First-principles data

r2SCAN run on ZrNa2K2Se4 (C2/m, No. 12) finished: mean distance from the Na site to its 6 nearest neighbours = 2.927 Å
HSE06 run on Al3GaP3Sb (Cm, No. 8), external pressure of 1 GPa finished: computed smallest direct gap = 1.057 eV
PET-OMat-S (machine-learned potential) run on ZnCd3S3Te (P3m1, No. 156), -1.5% (0001) biaxial strain finished: volume = 26.4 Å³ per atom
PBEsol run on InAg2Ti (P4mm, No. 99) finished: resistivity at 300 K = 24.2 μΩ cm
SevenNet-l3i5 (machine-learned potential) run on Rb3Br2Cl (Cmcm, No. 63) finished: energy of formation = -1.88 eV per atom
PET-MAD-S 1.6 (machine-learned potential) run on KTlH2Cl4 (I422) (remark: without LO-TO splitting) finished: top optical phonon = 818 cm⁻¹
PBEsol run on antiperovskite La3InN (Pm-3m) finished: volume = 26.0 Å³ per atom [experiment: volume 26.96 Å³/atom (diffraction)]
r2SCAN run on Hf3TiRh4As4 (P-43m) finished: mean electron mass = 0.42 electron masses